crystal & space group & case & theory & remark & result & experiment \\
\hline
chalcopyrite-ordered Ga$_2$AsSb & - & (110) surface plane, 8.4 Å thick layer & GW (G₀W₀@r²SCAN) & - & computed smallest direct gap 2.081 eV & bulk GaAs0.5Sb0.5 (alloy, F-43m): band gap 0.81 eV \\
SbSiTe₃ & R3̄ & free-standing 2D crystal, 4L & HSE06+D3 & - & computed smallest direct gap 1.202 eV & bulk SbSiTe3 (R-3): band gap 0.6 eV (powder, optical absorption edge) \\
AlGaSe₄Sr & P4/nbm & (101) slab, 9.6 Å thick film & HSE12 & - & computed smallest direct gap 3.229 eV & - \\
As2Se3 & P-3m1 & sheet, 3 layers & HSE06+D3 & - & computed smallest direct gap 1.106 eV; directionally averaged hole effective mass (harmonic mean) 0.494 m0 & bulk As2Se3 (phase not stated): smallest direct gap 2.2 eV (single crystal, optical absorption and photoconduction) \\
YScCS & R3m & (11$\bar{2}$0) surface plane, 5.3 Å thick layer & r2SCAN & - & computed smallest direct gap 0.537 eV & - \\
RbLiO & Pnma & (010) surface plane, 8.7 Å thick layer & HSE06 & - & computed smallest direct gap 2.436 eV & - \\
MgCd$_2$Se$_3$ & C2/m & - & HSE06 & - & computed smallest direct gap 0.841 eV & - \\
Cu$_2$GaAsSe$_4$ & I$\bar{4}$2m & (100) surface plane, 14.2 Å thick layer & N12-SX & - & computed smallest direct gap 0.553 eV & - \\
In$_5$N$_3$As$_2$ & R$\bar{3}$m & (11$\bar{2}$0) surface plane, 5.2 Å thick layer & HSE12s & - & computed smallest direct gap 0.237 eV & - \\
SiO$_2$ & - & thin film exposing the (10$\bar{1}$1) face, approximately 14 Å thick, with S on the outermost O sites & HISS & - & computed smallest direct gap 2.897 eV & - \\
Sc$_2$Ga$_3$AlN$_6$ & Cmmm & (010) surface plane, 19.2 Å thick layer & sX-LDA & - & computed smallest direct gap 1.274 eV & - \\
AlZrTaO$_6$ & P4$_2$nm & (100) surface plane, 7.0 Å thick layer & HSE06 & - & computed smallest direct gap 4.826 eV & - \\
RhTeBr & P3m1 & free-standing 2D crystal, 2-layer-thick film & HISS & - & computed smallest direct gap 2.445 eV & - \\
NaAg2AsO4 & I-42m & (100) surface, 7.4 Å film & HISS & - & computed smallest direct gap 2.967 eV & - \\
Ag$_2$HgGeSSe$_3$ & Cm & - & MS-B86bl & doubtful: the gap is so narrow that the bands may be crossed or inverted & computed smallest direct gap 0.040 eV & - \\
KCaAs & P4/nmm & - & HSE03 & - & computed smallest direct gap 2.047 eV & - \\
In$_2$GaPSb$_2$ & P3m1 & (11$\bar{2}$0) surface plane, 8.7 Å thick layer & HSEsol & - & computed smallest direct gap 1.455 eV & - \\
In$_4$AlP$_2$Sb$_3$ & Imm2 & - & EV93 & - & computed smallest direct gap 0.425 eV & - \\
Mg$_2$HgZnS$_4$ & P3m1 & - & PBEsol & - & computed smallest direct gap 1.108 eV & - \\
Cl₄Cs₂I₂Pd & I4/mmm & (100) slab, 12.1 Å thick film & HSE06 & - & computed smallest direct gap 1.972 eV & - \\
CsSrBr$_3$ & R3c & (11$\bar{2}$0) surface plane, 16.7 Å thick layer & HSEsol & - & computed smallest direct gap 5.264 eV & - \\
MgSnP & R$\bar{3}$m & (0001) surface plane, 9.1 Å thick layer & HSE06 & - & computed smallest direct gap 0.762 eV & - \\
BaTiF$_6$ & - & thin film exposing the (11$\bar{2}$0) face, approximately 7 Å thick, with Cl on the outermost F sites & HSE06 & - & computed smallest direct gap 4.189 eV & - \\
AgSnCl$_3$ & R$\bar{3}$ & - & HSE12s & - & computed smallest direct gap 3.900 eV & - \\
La$_2$CoAlO$_6$ & R$\bar{3}$ & (11$\bar{2}$0) surface plane, 8.0 Å thick layer & r²SCAN+rVV10 & - & computed smallest direct gap 1.084 eV & - \\
Zn$_4$O$_3$S & I$\bar{4}$2m & (100) surface plane, 7.2 Å thick layer & HSE12s & - & computed smallest direct gap 1.166 eV & - \\
Ag$_2$SeO$_4$ & Fddd & (001) surface plane, 6.3 Å thick layer & HSE06 & - & computed smallest direct gap 3.151 eV & - \\
LiBaBi & P6$_3$/mmc & (11$\bar{2}$0) surface plane, 9.9 Å thick layer & revTPSS & - & computed smallest direct gap 0.598 eV & - \\
TiSnPt$_2$Se$_8$ & Cm & - & HSE06+D3 & - & computed smallest direct gap 1.354 eV & - \\
BaAgBiSe$_3$ & P2$_1$/m & (010) surface plane, 6.4 Å thick layer & HSE06 & - & computed smallest direct gap 1.735 eV & - \\
In$_4$AlP$_2$As$_3$ & Cm & (010) surface plane, 4.2 Å thick layer & HSE06 & - & computed smallest direct gap 2.402 eV & - \\
MgSO$_4$ & I4$_1$/amd & - & PBEsol & - & computed smallest direct gap 5.717 eV & - \\